At the PET-OMat-S (machine-learned potential) level, sodium hexafluoroscandate (P2$_{1}$/c) shows a volume per atom of 13.7 Å^3/atom. In experiments on it, the volume is 13.20 Å³/atom (diffraction).

According to GGA-PBEsol, HfTaN$_{2}$ (P$\bar{6}$m2) (under 2 GPa pressure) has a lattice parameter along the a axis of 3.009 Å, a lattice parameter c of 5.500 Å, a calculated density of 14.92 g/cm3 and an average distance from each atom to its closest neighbor of 2.202 Å.

According to GGA-PBE, Si$_{5}$CGe$_{4}$ (R3m) (under biaxial strain of +3% in the (0001) plane) has an average DOS within approximately ±0.2 eV of the Fermi level of 0.074 states/eV per atom, a strain energy of 19.57 meV/atom and an avg. in-plane stress (+ = tension) of 5.047 GPa.

At the GGA-PBEsol level, Ge$_{5}$Sn (I$\bar{4}$m2) shows a volume per atom of 24.8 Å^3/atom.